According to DFT-r2SCAN, Nb3Cu2Sn2 (space group P4/mmm, No. 123) has a bulk elastic modulus of 109 GPa.
At the DFT-r2SCAN level, Rb3PbLa4Ta5O21 (space group P2_1/m, No. 11) shows a bulk elastic modulus of 52 GPa.
At the DFT-r2SCAN level, Ti2CoSi2 (space group C2/m) shows a bulk elastic modulus of 167 GPa.
As measured, Sm2O3 (Ia-3) has a bulk modulus of 149 GPa (powder, equation of state). According to DFT-PBEsol, bixbyite-type Sm2O3 has a bulk elastic modulus of 141 GPa.